Computed values

Compound; Symmetry; Case; Functional; Calculated band gap [eV]; measured
CsBe4As3; P4/mmm; -; BEEF-vdW; 0.7; -
K2TaCl6; Fm-3m; +1% biaxial strain in the (110) plane, other dimensions held; PBEsol; 0.0; -
Fe6CoPtNi4; Amm2; -; PBEsol; 0.0; -
Sc5Ag4Al; P4/mmm; biaxially strained by +0.75% in the (100) plane; PBEsol; 0.0; -
SrAl2O4; Ama2; -; HSE06; 5.6; SrAl2O4 (P21): band gap 6.5 eV
D03 Fe3Al; -; uniaxially strained by +1.5% along [110], zero transverse strain; HSE06; 0.0; unstrained Fe3Al (Fm-3m): band gap 0 eV (metallic, no gap)
K2SnHfSe4; P2/m; P2/m order with 46% unlike pairs; HSE06; 0.6; -